DFT results

[vdW-DF-cx] AlHf2VO8 (I-4, tetragonal), neutral vanadium-on-Hf antisite (site 1 of 2), 24 atoms per supercell: theoretical widest gap in the density of states around EF = 1.277 eV, theoretical HOMO-LUMO energy gap ΔEHL = 0.185 eV
[hybrid DFT (HSE06)] BaBe3O4 (P-62c, hexagonal): theoretical widest gap in the density of states around EF = 5.846 eV, theoretical HOMO-LUMO energy gap ΔEHL = 5.846 eV
[DFT (r2SCAN)] elpasolite Na2LiAlH6, Li-site Pb, on 1 of 4 sublattice sites: theoretical widest gap in the density of states around EF = 1.828 eV, theoretical HOMO-LUMO energy gap ΔEHL = 0.000 eV
[mBJ] ringwoodite (Mg2SiO4), neutral O vacancy, 28 atoms per supercell: theoretical widest gap in the density of states around EF = 4.394 eV, theoretical HOMO-LUMO energy gap ΔEHL = 4.394 eV [experiment: undoped Mg2SiO4 (forsterite, Pnma): band gap 8.7 eV (300 K, normal-incidence specular reflectance)]
[DFT (r2SCAN)] ordered In0.5Ga0.5S, nanosheet: theoretical widest gap in the density of states around EF = 2.335 eV, theoretical HOMO-LUMO energy gap ΔEHL = 2.335 eV
[hybrid DFT (HSE06)] GaAl5P6 (C222), neutral Al-on-P antisite (next to 3 Al and 1 Ga), 24-atom cell (remark: doubtful): theoretical widest gap in the density of states around EF = 0.474 eV, net spin magnetisation per cell = 0.000 μB
[DFT-PBE] LuSi2NbO8 (I-4m2, tetragonal), Si-site B (site 2 of 2), on 1 of 6 sublattice sites: theoretical widest gap in the density of states around EF = 2.608 eV, theoretical HOMO-LUMO energy gap ΔEHL = 0.000 eV
[PBE0@PBE] ZnN4H8Br2 (C2/m), Si substituting for N, 1 in 8: theoretical widest gap in the density of states around EF = 2.320 eV, theoretical HOMO-LUMO energy gap ΔEHL = 2.222 eV, net spin magnetisation per cell = 1 μB, largest atomic spin magnetic moment = 0.213 μB
[DFT-PBE] HfTiO4 (P21/m), neutral O vacancy (next to 2 Hf and 1 Ti), 24-atom cell: theoretical widest gap in the density of states around EF = 2.345 eV, theoretical HOMO-LUMO energy gap ΔEHL = 0.664 eV [experiment: HfTiO4 (orthorhombic, Pbcn): optical gap 3.42 eV (film, annealed, indirect allowed transition, XPS Hf:Ti 0.38:0.62, optical absorption)]
[hybrid DFT (HSE06)] NaNCO (R3m): theoretical widest gap in the density of states around EF = 6.056 eV, theoretical HOMO-LUMO energy gap ΔEHL = 6.056 eV
[PBE+D3] MgCd2ZnSe4 (I-4, tetragonal): theoretical widest gap in the density of states around EF = 1.098 eV, theoretical HOMO-LUMO energy gap ΔEHL = 1.098 eV
[hybrid DFT (HSE06)] ordered Ga0.5Al0.5N (P3m1, trigonal), N-site O (next to 4 Al), O doping level: 25%: theoretical widest gap in the density of states around EF = 1.764 eV, theoretical HOMO-LUMO energy gap ΔEHL = 0.000 eV
[HSEsol] Cu2InAlO4 (P-3m1, trigonal), Cu-site Mg, on 1 of 8 sublattice sites: theoretical widest gap in the density of states around EF = 1.576 eV, theoretical HOMO-LUMO energy gap ΔEHL = 0.000 eV
[DFT-PBEsol] Li2TaNbO6 (R3, rhombohedral), Li-site Ni (site 1 of 2), on 1 of 8 sublattice sites: theoretical widest gap in the density of states around EF = 1.106 eV, theoretical HOMO-LUMO energy gap ΔEHL = 0.000 eV
[PBE0@PBE] Ga2Al2P3As (Pm, monoclinic), neutral Al-on-Ga antisite (site 4 of 4), 32 atoms per supercell: theoretical widest gap in the density of states around EF = 2.624 eV, theoretical HOMO-LUMO energy gap ΔEHL = 2.624 eV
[HSE06@PBE] spinel ZnGa2O4 (Fd-3m, cubic), neutral O vacancy, 28 atoms per supercell: theoretical widest gap in the density of states around EF = 2.068 eV, theoretical HOMO-LUMO energy gap ΔEHL = 2.068 eV
[DFT (r2SCAN)] LaP3O9 (C2221), neutral O vacancy (site 1 of 5), 26-atom cell: theoretical widest gap in the density of states around EF = 5.219 eV, theoretical HOMO-LUMO energy gap ΔEHL = 5.219 eV
[DFT-PBEsol] monoclinic HfO2 (P2_1/c, monoclinic), Hf-site Zr, on 1 of 8 sublattice sites: theoretical widest gap in the density of states around EF = 3.874 eV, theoretical HOMO-LUMO energy gap ΔEHL = 3.874 eV [experiment: undoped HfO2 (monoclinic, P21/c): band gap 5.7 eV]
[DFT (r2SCAN)] SnSiC2 (P3m1), neutral C-on-Si antisite (site 3 of 3), 36-atom cell: theoretical widest gap in the density of states around EF = 0.924 eV, theoretical HOMO-LUMO energy gap ΔEHL = 0.924 eV
[PBE+D3] ordered Ga0.25Al0.75N (P-43m, cubic), neutral Ga-on-Al antisite, 32 atoms per supercell: theoretical widest gap in the density of states around EF = 3.372 eV, theoretical HOMO-LUMO energy gap ΔEHL = 3.372 eV [experiment: Ga0.25Al0.75N (alloy, wurtzite, P63mc): band gap 5.25 eV (film, 300 K, deep-UV photoluminescence)]
[PBE0] ReSTe (I-4m2, tetragonal): theoretical widest gap in the density of states around EF = 1.228 eV, theoretical HOMO-LUMO energy gap ΔEHL = 1.228 eV
[DFT (r2SCAN)] ordered MoS1.25Se0.75 (Pm, monoclinic): theoretical widest gap in the density of states around EF = 0.805 eV, theoretical HOMO-LUMO energy gap ΔEHL = 0.805 eV
[DFT-PBEsol] CaSeO4 (P6222): theoretical widest gap in the density of states around EF = 3.663 eV, theoretical HOMO-LUMO energy gap ΔEHL = 3.663 eV
[hybrid DFT (HSE06)] WMo3SeTe7 (P3m1, trigonal), neutral W-on-Te antisite (site 5 of 7), 36 atoms per supercell: theoretical widest gap in the density of states around EF = 0.372 eV, theoretical HOMO-LUMO energy gap ΔEHL = 0.000 eV